First-principles data

vdW-DF3-opt1 gives monoclinic Rb2SrSn2Se4 (space group C2/m, monoclinic) a volume of 31.7 Å³/atom. In the lab, GeS (Pnma) shows a volume of 20.48 Å³/atom (diffraction). rVV10 gives orthorhombic germanium monosulfide (space group Pnma, orthorhombic) a volume of 22.2 Å³/atom. As measured, unstrained Ga2Se2Te (I41md) has a volume of 28.26 Å³/atom (diffraction). DFT (r2SCAN) predicts that tetragonal Ga2Se2Te (space group I41md, tetragonal) (-3% isotropic strain within the (110) plane) has a volume of 28.1 Å³/atom. PET-OMat-S (machine-learned potential) predicts that rhombohedral zinc silicon nitride (ZnSiN2) (space group R-3m, rhombohedral) (uniaxial strain ε = +1.5% along [0001]) has a volume of 8.9 Å³/atom. hybrid DFT (HSE06) gives hexagonal Fe3Cu (space group P63/mmc, hexagonal) a volume of 12.8 Å³/atom. r2SCAN+D4 gives tetragonal SrCu2O2 (space group I41/amd, tetragonal) a volume of 14.4 Å³/atom. rev-vdW-DF2 gives rhombohedral TlTaF6 (space group R-3, rhombohedral) a volume of 26.2 Å³/atom. DFT (PBEsol) predicts that monoclinic LuBiO4 (space group C2/c, monoclinic) has a volume of 12.6 Å³/atom. DFT (PBEsol) gives MgCa3O4 (space group Cmmm) a volume of 12.6 Å³/atom. revTPSS predicts that tetragonal BaRuCuGe2 (space group I-4m2, tetragonal) has a volume of 20.7 Å³/atom. r2SCAN+SOC predicts that Ta2PdSb3 (space group P-4m2) has a volume of 20.3 Å³/atom. DFT (r2SCAN) predicts that MgHfNi4 (space group F-43m) has a volume of 13.0 Å³/atom. hybrid DFT (HSE06) predicts that tetragonal ZrTaRu2 (space group P4/mmm, tetragonal) has a volume of 16.4 Å³/atom. DFT (r2SCAN) predicts that ReNi2 (space group Cmcm) has a volume of 11.8 Å³/atom. DFT (r2SCAN) predicts that hexagonal LaCu2Ni3 (space group P6/mmm, hexagonal) has a volume of 14.5 Å³/atom. DFT (LDA) predicts that triclinic ordered Sn0.25Ge0.75O (space group P1, triclinic) (+1.5% isotropic strain within the (001) plane) has a volume of 15.7 Å³/atom. In the lab, unstrained Mo (Im-3m) shows a volume of 15.59 Å³/atom (diffraction). DFT (PBEsol) predicts that Mo (space group Im-3m) (+0.5% uniaxial strain along [110]) has a volume of 15.3 Å³/atom. DFT (PBEsol) predicts that monoclinic CdAlSbO (space group Cm, monoclinic) has a volume of 22.1 Å³/atom. DFT (r2SCAN) gives hexagonal TaRuCo (space group P63/mmc, hexagonal) (uniaxial strain ε = -1.5% along [0001]) a volume of 13.5 Å³/atom. DFT (r2SCAN) gives cubic MgTiAuPt (space group F-43m, cubic) a volume of 16.4 Å³/atom. hybrid DFT (HSE06) gives cubic Cu2C (space group Fm-3m, cubic) a volume of 10.1 Å³/atom. DFT (PBEsol) predicts that Na2GeN2 (space group I4/mmm) (-0.75% biaxial strain in the (100) plane) has a volume of 16.0 Å³/atom. rVV10 gives cubic Fe3PdC (space group Pm-3m, cubic) a volume of 11.5 Å³/atom. MACE-MPA-0+D3(BJ) (machine-learned potential) gives Mg2CdZnTe4 (space group Cm) a volume of 32.6 Å³/atom.